Calculated properties

Compound & Symmetry & Case & experiment & Functional & Result \\
\hline
orthorhombic NiHo₂B₁₀ & Pbam & - & - & DFT-PBE & a 5.524 Å; unit cell dimension b 11.07 Å; c lattice constant 4.137 Å \\
vacancy-ordered double perovskite Cs₂TeCl₆ & Fm-3m & - & a = 10.45 Å (J1_1 (K2PtCl6 type)), density 3.51 g/cm³ (cubic) & DFT-PBEsol & a 10.44 Å; ρ 3.538 g/cm3; avg. NN distance rNN 2.800 Å; minimum first-shell coordination distance d_min of Cl 2.546 Å; maximum distance from Cl to its first-shell neighbors 2.546 Å \\
Co3NiSi8 & C2/m & -1% biaxial strain in the (001) plane & - & DFT-PBEsol & a 12.36 Å; unit cell dimension b 3.727 Å; c lattice constant 6.574 Å; ρ 5.119 g/cm3; avg. NN distance rNN 2.285 Å; minimum first-shell coordination distance d_min of Si 2.274 Å \\
6H-PbI2 & P3m1 & - & a = 4.557 Å (10-layer polytype, X-ray diffraction); PbI2 (CdI2 type, P-3m1): density 6.211 g/cm³ (X-ray density) & r²SCAN+rVV10 & a 4.560 Å; c lattice constant 21.19 Å; ρ 6.019 g/cm3; avg. NN distance rNN 3.236 Å \\